Computed values

Nb4W2CoNi (R-3m), +2% biaxial strain in the (0001) plane by LDA => magnetic moment 0.08 μ_B/atom
CuScSe2 (P3m1) by HSE06 (remark: doubtful: it includes the strain energy of another functional's geometry) => E_f -1.32 eV per atom
1T-CCl₂Sc₂ by mBEEF => directional harmonic mean hole mass ⟨1/mh*⟩⁻¹ 1.105 m_0
Zr2FeSi2 (C2/m) by AM05 (remark: doubtful: it includes the strain energy of another functional's geometry) => E_f -0.95 eV per atom
VCl3 (R-3) by r2SCAN+rVV10 => lattice parameter a 5.990 Å, c-axis length 17.16 Å, theoretical density 2.938 g cm⁻³, mean nearest-neighbour distance 2.377 Å; vs measured: a = 6.045 Å (FeCl3 type, X-ray powder diffraction), density 2.87 g/cm³ (X-ray density)
cubic barium titanate (Pm3̄m, #221) by PBEsol0 => computed energy gap 3.83 eV; vs measured: band gap 3.41 eV (thermal gap from high-temperature equilibrium conductivity (above 600 C), conductivity minimum vs PO2)
AlInS₄Sr (P4/nbm, #125) by evGW@r2SCAN => computed minimum direct band gap 4.621 eV
KAg3CdC6N6 (P312) by r²SCAN => E_f 0.15 eV per atom
YSiO (R-3m) by MS1 => directional harmonic mean hole mass ⟨1/mh*⟩⁻¹ 0.806 m_0, median photon energy hν for optical transitions 4.431 eV
NbAs₂ (niobium diarsenide) (C2/m, #12) by BEEF-vdW => volume 18.5 Å³ per atom; vs measured: volume 18.01 Å³/atom (295 K, diffraction)
AcFeIO₆ (P312, #149) by SevenNet-0 (machine-learned potential) (remark: without LO-TO splitting) => highest Γ-point phonon frequency 543 cm⁻¹
FePt3Ni2 (Cmmm) by EAM (force field) => Hill shear modulus 55.11 GPa, Hill-averaged Young's modulus 152.2 GPa, ν (Hill average) 0.381, polycrystalline longitudinal sound velocity 4.155 km s⁻¹, transverse acoustic velocity vT in polycrystalline form 1.825 km s⁻¹, Debye characteristic temperature from elastic data 263.0 K
N-Nb2O5 (C2/m), -2% biaxial strain in the (001) plane by r²SCAN => strain energy Es 14.16 meV per atom, mean in-plane stress (negative in compression) -7.993 GPa
GdNSc₂Zn (P4/mmm, #123), at 2.5 gigapascals by LDA+U => electronic DOS in a window of about ±0.2 eV centered on the Fermi energy 0.768 states/eV per atom, spin polarization around the Fermi energy -19.23 %, largest on-site spin moment 6.960 μ_B
NiAs-type BaO (P63/mmc) by PBEsol => computed minimum direct band gap 2.441 eV; vs measured: BaO (NaCl type, Fm-3m): smallest direct gap 3.98 eV (single crystal, 2 K, direct gap at X point)
O₃RhSr (P6₃/mmc, #194) by MS-B86bl => 589 nm reflectivity 15.90 %, RI at 589 nm 2.321, imaginary part of the refractive index at 589 nm 0.101, RI at 193 nm 1.496